monoclinic Ni2CoB3 in C2/m, under 3 GPa; r2SCAN; D(E) averaged from about 0.4 eV below to about 0.4 eV above EF 0.337 states/eV per atom
monoclinic FeCs2As2O7 in Cc; r2SCAN; maximum spin magnetic moment on a single atom 3.630 μ_B
cubic ZrBaO3, +2.25% strain along [001], no Poisson relaxation; r2SCAN; E_strained − E_unstrained 6.569 meV/atom; uniaxial stress (tension positive) 6.429 GPa
orthorhombic MnTiO4 in Cmmm; PBE; maximum spin magnetic moment on a single atom 2.677 μ_B
Cu3Sn in P-6m2, on the lattice of Au3Sn; LDA; D(E) averaged from about 0.2 eV below to about 0.2 eV above EF 0.368 states/eV per atom
tetragonal GaTlS2 in I4/mcm; r2SCAN; CBM effective mass 0.32 m₀
beta′-ZnAg, -0.75% biaxial strain parallel to (001); LAK; volume per atom 16.7 Å³/atom; vs expt.: unstrained ZnAg (Pm-3m): volume = 15.72 Å³/atom (diffraction)
trigonal Hg2Cd4SSe5 in P3m1; Stillinger-Weber (force field); K0 54 GPa
WCu2S4, nanosheet; PBEsol; IP 5.70 eV
cubic Si7C in P-43m, strained +5.4% in shear between [110] and [001]; PBE; D(E) averaged from about 0.2 eV below to about 0.2 eV above EF 0.073 states/eV per atom
tetragonal HfZrPb2O6 in P4/mmm, in the Pb2ZrTiO6 lattice; PBEsol; CBM effective mass 0.25 m₀
hexagonal Y2O2S in P-3m1; MACE-MPA-0 (machine-learned potential); volume per atom 16.7 Å³/atom